Computed values

According to r2SCAN+D3(BJ)-ATM, C5H5I3Zr in P21/m (P = 1.5 GPa) has a calculated band gap of 2.48 eV.

When AgY (B2 (CsCl type), Pm-3m) is measured, the band gap is 0 eV (a metal, no gap). According to HSE06 hybrid DFT, AgY in Cmcm has a calculated band gap of 0.00 eV.

At the r2SCANh level, AgVO3 (silver metavanadate) in R-3 shows a calculated band gap of 2.33 eV.

At the HSE06 hybrid DFT level, GaIn2BP4 in I-42m shows a calculated band gap of 1.57 eV.

At the DFT (PBEsol) level, MoCoCaSrO6 in I-4 shows a calculated band gap of 0.00 eV.

When Sc2S3 (Fddd) at ambient pressure is measured, the band gap is 2.8 eV. According to DD-r2SCANH, Sc2S3 in Fddd (at 0.5 GPa) has a calculated band gap of 2.21 eV.

At the HSE06 hybrid DFT level, Mo2V3Hf2 in R-3m shows a calculated band gap of 0.00 eV.

At the HSE06 hybrid DFT level, AgIrHf in Cmcm (fixed HfIrCu cell) shows a calculated band gap of 0.00 eV.

According to TPSS, Al4BPAs4 in Imm2 (fixed Ga4BPAs4 cell) has a calculated band gap of 0.75 eV.

At the DFT (PBEsol) level, Ga2Al5P6As in R3m (P = 3 GPa) shows a calculated band gap of 1.09 eV.

According to HSE06 hybrid DFT, Co6USc3Ge2 in P3m1 has a calculated band gap of 0.00 eV.

According to HSE12, LaMg2Eu in Fm-3m has a calculated band gap of 0.00 eV.

At the HSE06@PBE level, SnMgO2 in P21/m shows a calculated band gap of 2.67 eV.

According to rev-vdW-DF2, V2W2STe7 in P3m1 ((0001) biaxial strain, ε = +1%) has a calculated band gap of 0.00 eV.

According to HISS, CSe2 in Cmce has a calculated band gap of 3.43 eV.

At the DFT (PBEsol) level, NbGeC2 in P3m1 shows a calculated band gap of 0.00 eV.

According to HSE06 hybrid DFT, Mn4PbSe2Te3 in I-4m2 has a calculated band gap of 1.20 eV.

According to PBEsol+SOC, PuCo3C in Pm-3m (remark: doubtful) has a calculated band gap of 0.00 eV.

According to MS1, CuPdV3 in I4mm ((001) biaxial strain, ε = +1.5%) has a calculated band gap of 0.00 eV.

At the GW (G₀W₀@PBEsol) level, SnHf4S7Se3 in P3m1 shows a calculated band gap of 1.24 eV.

At the mBEEF level, Mg2SeS in P-4m2 (-2% [100] uniaxial strain) shows a calculated band gap of 3.87 eV.

At the r2SCAN meta-GGA level, VBiF6 in R-3 shows a calculated band gap of 0.98 eV.

When unstrained Mg2PN3 (Cmc21) is measured, the band gap is 5.0 eV (powder, diffuse reflectance). According to DFT-LDA, wurtzite-derived Mg2PN3 (-0.75% [001] uniaxial strain) has a calculated band gap of 3.76 eV.

According to HSE06 hybrid DFT, HfTaTeSSe2 in Pm (+2.4% biaxial strain in the (001) plane, other dimensions held) has a calculated band gap of 0.00 eV.